Simulation summary

According to r²SCAN, MoSn15Ge31Si16As (P1) has a computed band-gap energy of 0.17 eV.
At the r2SCANh level, In$_{14}$BiAgLa$_{16}$O$_{48}$ (P$\bar{1}$, triclinic) shows a computed band-gap energy of 1.59 eV.
At the HSE06 level, InLi$_{3}$O$_{3}$ (R$\bar{3}$c, rhombohedral) shows a computed band-gap energy of 3.25 eV.
According to r²SCAN, RhTi3V4S14 (P3) has a computed band-gap energy of 0.00 eV.
At the an optimally tuned hybrid with spin-orbit coupling level, GaZn$_{2}$LiO$_{4}$ (Pmn2$_{1}$, orthorhombic) shows a computed band-gap energy of 4.76 eV.
At the r2SCANh level, AgIn8GaAl6O24 (P3m1) shows a computed band-gap energy of 1.87 eV.
According to evGW0, Na$_{3}$In$_{2}$P$_{3}$O$_{12}$ (C2/c, monoclinic) has a computed band-gap energy of 7.14 eV.
According to HSEsol, PbCu16Be7SnSi7Te32 (P-42m) has a computed band-gap energy of 0.77 eV.
According to HSE06, HfBeN$_{2}$ (P3m1, trigonal) has a computed band-gap energy of 3.10 eV.
According to r2SCAN+rVV10, ZnVOF5 (I4mm) has a computed band-gap energy of 2.66 eV.
According to r²SCAN, Al$_{3}$ZnGeN$_{5}$ (C222$_{1}$, orthorhombic) has a computed band-gap energy of 3.53 eV.
According to r2SCAN+U+rVV10, CsMoTcO7 (Pmn21) has a computed band-gap energy of 2.88 eV.
According to TASK, Ta$_{4}$Ag$_{3}$LiO$_{12}$ (R3, rhombohedral) has a computed band-gap energy of 3.04 eV.
Experimentally, CaBa2B6O12 (R-3) has an optical gap of 6.97 eV (single crystal, UV transmission cutoff). According to HSE06, CaBa$_{2}$B$_{6}$O$_{12}$ (R$\bar{3}$, rhombohedral) has a computed band-gap energy of 6.83 eV.
Experimentally, Ba2V2O7 (P-1) has a band gap of 3.09 eV (powder, UV-visible absorption edge). According to r2SCANh, Ba2V2O7 (C2/m) has a computed band-gap energy of 4.65 eV.
At the HSE06 level, BSe (R-3m) shows a computed band-gap energy of 3.37 eV.
According to HSE06, CrV4MoO9 (P-3) has a computed band-gap energy of 1.75 eV.
In experiments on Al0.8In0.2N (alloy, P63mc), the band gap is 4.24 eV (film, along c, 300 K, spectroscopic ellipsometry). According to DD-RSH-CAM with spin-orbit coupling, Al$_{4}$InN$_{5}$ (P2$_{1}$, monoclinic) has a computed band-gap energy of 4.81 eV.
According to HSE06, TaAuN$_{2}$ (P4$_{2}$/mcm, tetragonal) has a computed band-gap energy of 0.73 eV.
At the HSE06 level, AlCsTe$_{2}$ (C2/c, monoclinic) shows a computed band-gap energy of 2.83 eV.
According to r2SCAN+rVV10, AlIn$_{2}$As$_{3}$ (C222$_{1}$, orthorhombic) has a computed band-gap energy of 0.92 eV.
According to HSE06+D3, monoclinic Cs₄TaAsS₃ (P2₁) has a computed band-gap energy of 2.81 eV.
According to HSE06, WTl$_{4}$TeO$_{12}$ (P321, trigonal) has a computed band-gap energy of 1.71 eV.
At the GW (G₀W₀@r2SCAN) level, aluminium vanadate (Cmcm, orthorhombic) shows a computed band-gap energy of 5.57 eV.
At the HSEsol level, ScBeZnMgNaSe$_{5}$ (Pm, monoclinic) shows a computed band-gap energy of 2.23 eV.
According to PBEsol, NiCo$_{2}$Mg$_{2}$Si (Cmcm, orthorhombic) has a computed band-gap energy of 0.00 eV.
At the PBE0 level, Al$_{3}$ScO$_{6}$ (Pna2$_{1}$, orthorhombic) shows a computed band-gap energy of 7.73 eV.
According to HSE06, Sn3V4O16 (C2/m) has a computed band-gap energy of 2.16 eV.
According to HSE06, RaBa$_{23}$Bi$_{15}$O$_{64}$N (R3m, rhombohedral) has a computed band-gap energy of 1.57 eV.
In the lab, Mg0.2Zn0.8O (wurtzite, P63mc) shows a band gap of 3.58 eV (film, 300 K, UV-Vis transmittance and reflectance). According to HSE06, MgZn4O5 (Pna21) has a computed band-gap energy of 3.03 eV.
At the r²SCAN level, TaO$_{5}$As (Cmc2$_{1}$, orthorhombic) shows a computed band-gap energy of 4.06 eV.
According to GW (G₀W₀@r2SCAN), SrCaO$_{4}$H$_{2}$ (P2/m, monoclinic) (start: r²SCAN) has a computed band-gap energy of 6.13 eV.